Computed values

Task: estimate the PBE result for monoclinic In2Ga2PSbAs2 (space group No. 5).
Answer: formation enthalpy -0.24 eV/atom

Task: estimate the PBEsol result for Sc6MgCdC2 (space group Fm-3m).
Answer: formation enthalpy -0.41 eV/atom

Q: What does HSE06@PBE give for the rock salt MgS (001) surface (film 13.1 angstroms in thickness)?
A: The theoretical smallest direct gap is 4.166 eV.

Q: What does PBE give for the neutral Pd_i defect in kotulskite (PdTe) (Pd-rich environment, 32 atoms per supercell) (remark: doubtful: it includes the strain energy of another functional's geometry)?
A: The E_f is 1.46 eV.

Q: What does PBEsol give for trigonal Na2PdC2 (space group No. 164)?
A: The theoretical largest E_g near the Fermi energy is 0.700 eV and the theoretical energy gap between occupied and unoccupied states is 0.700 eV.
When Na2PdC2 (P-3m1) is measured, the smallest direct gap is 2.09 eV (powder, diffuse reflectance).

Task: estimate the PBE result for monoclinic Hg4SnGeSe8 (space group No. 5).
Answer: theoretical largest E_g near the Fermi energy 0.325 eV and theoretical energy gap between occupied and unoccupied states 0.325 eV

Task: estimate the SCAN result for the neutral V_N defect (site 2 of 3) in rhombohedral YSc4N5 (space group No. 166) (30-atom supercell, elemental reference states) (remark: doubtful: it includes the strain energy of another functional's geometry).
Answer: E_f 3.94 eV

Task: estimate the LDA result for orthorhombic K3Na2Cl5 (space group No. 71) (remark: doubtful: it includes the strain energy of another functional's geometry).
Answer: formation enthalpy -2.09 eV/atom

Task: estimate the r2SCAN result for the tetragonal In2AlAs3 (100) surface (space group No. 119) (film 4.2 angstroms in thickness).
Answer: average nearest-neighbor distance 2.501 Å, extent of the slab's atomic coordinates along the surface normal 2.825 Å and minimum atomic pair distance r_min 2.390 Å

Task: estimate the vdW-DF-C09 result for orthorhombic Pd3RuPt2Si3 (space group No. 38) (remark: doubtful: it includes the strain energy of another functional's geometry).
Answer: E_mix (ref. PdRuSi and PdPtSi, both P-62m) -7.368 meV per atom

Task: estimate the WC result for the monoclinic MoRuNi (001) surface (space group No. 12) (film 12.0 angstroms in thickness) (remark: doubtful: it includes the strain energy of another functional's geometry).
Answer: surface formation energy 3.26 J m-2

Q: What does HSE06@PBE give for the orthorhombic Ga4AlP5 (100) surface (space group No. 44) (film 3.9 angstroms in thickness)?
A: The theoretical energy gap is 2.71 eV.

Q: What does r2SCAN give for the As_Si defect (next to 2 Ge, 4 Si, 3 Ti and 3 W) in orthorhombic W3Ti5Si6Ge2 (space group No. 25) (16.7% As doping)?
A: The a-axis lattice constant is 3.152 Å, the b is 7.819 Å, the lattice parameter c is 9.885 Å, the average bond length at the dopant site (12 nearest neighbors) is 2.855 Å and the relative change in mean atomic volume is 1.445 %.

Task: estimate the r2SCAN result for a neutral N-on-C antisite in Ti3NbCN3 (space group R3m) (32-atom cell, from the pure elements) (remark: doubtful: it includes the strain energy of another functional's geometry).
Answer: E_f -1.43 eV

Q: What does PBEsol give for monoclinic Y2Sc4InGaN8 (space group No. 6)?
A: The formation enthalpy is -1.46 eV/atom.

Q: What does PBE give for the (001) surface of IrPt4 (space group I4/m) (3.9 Å film)?
A: The surface formation energy is 1.97 J m-2.

Task: estimate the PBEsol result for the (0001) surface of InGaO3 (space group R-3) (4.8 Å film) (remark: doubtful: it includes the strain energy of another functional's geometry).
Answer: surface formation energy 1.32 J m-2

Task: estimate the PET-OMAD-S (machine-learned potential) result for Ca3Hf3Sn2C2 (space group P-4m2).
Answer: C44 53.29 GPa and Poisson's ratio (Voigt–Reuss–Hill average) 0.215

Q: What does PBEsol give for delafossite CuAlO2 (space group R-3m) (under +0.8% of biaxial strain in the (0001) plane)?
A: The a-axis lattice constant is 2.874 Å and the lattice parameter c is 16.88 Å.
In experiments on unstrained CuAlO2 (rhombohedral, R-3m), a = 2.864, c = 16.95 Å.

Q: What does PBEsol give for the As_Ge defect in tetragonal Ca4SiGe (space group No. 123) (sublattice concentration 1/4)?
A: The a-axis lattice constant is 5.010 Å, the lattice parameter c is 7.092 Å, the average bond length at the dopant site (8 nearest neighbors) is 3.115 Å and the relative change in mean atomic volume is -1.060 %.

Q: What does LDA give for MgLa2TiO6 (space group P21/c)?
A: The theoretical energy gap is 3.22 eV.

Task: estimate the MACE-MPA-0 (machine-learned potential) result for tetragonal RuCuAl4 (space group No. 123).
Answer: C44 53.57 GPa

Q: What does r2SCAN give for triclinic SnSi3Ge4 (space group No. 1)?
A: The a-axis lattice constant is 4.014 Å, the b is 6.958 Å and the lattice parameter c is 6.971 Å.

Task: estimate the PBEsol result for Be substituting for Ga in wurtzite GaAs (space group P63mc) (1 in 18).
Answer: theoretical largest E_g near the Fermi energy 0.530 eV and theoretical energy gap between occupied and unoccupied states 0.000 eV
Experiment gives undoped GaAs (zincblende, F-43m) a band gap of 1.43 eV.

Q: What does optB86b-vdW give for S substituting for Se (next to 1 Pt and 2 Ti) in TiPtSe2Te2 (space group Pm) (1 in 8) (remark: doubtful: it includes the strain energy of another functional's geometry)?
A: The substitutional energy is -0.42 eV.

Task: estimate the PBEsol result for the hexagonal BaTaS3 (10-10) surface (space group No. 194) (film 18.0 angstroms in thickness).
Answer: theoretical energy gap 0.00 eV

Task: estimate the PBE result for As substituting for Ge in SnGe (space group I-4m2) (under +1.5% of biaxial strain in the (001) plane, 25% As).
Answer: density of electronic states g(E) within roughly 0.4 eV on either side of the Fermi level 0.321 states/eV per atom

Task: estimate the PW91 result for orthorhombic WMo3S8 (space group No. 25) (remark: doubtful: it includes the strain energy of another functional's geometry).
Answer: formation enthalpy -0.89 eV/atom

Task: estimate the PBEsol result for tetragonal CaTiN2 (space group No. 122).
Answer: ω_max(Γ) of the simulation cell 797.4 1/cm

Task: estimate the rev-vdW-DF2 result for the trigonal PtSeTe (11-20) surface (space group No. 156) (film 3.9 angstroms in thickness) (remark: doubtful: it includes the strain energy of another functional's geometry).
Answer: surface formation energy 0.85 J m-2

Task: estimate the PBEsol result for a neutral O interstitial in Hf2Zr3MoN6 (space group Pm) (24-atom cell).
Answer: density of electronic states g(E) within roughly 0.4 eV on either side of the Fermi level 0.296 states/eV per atom

Q: What does PBE give for the rhombohedral HfNb2VC4 (11-20) surface (space group No. 160) (film 4.7 angstroms in thickness)?
A: The work function Φ is 3.88 eV.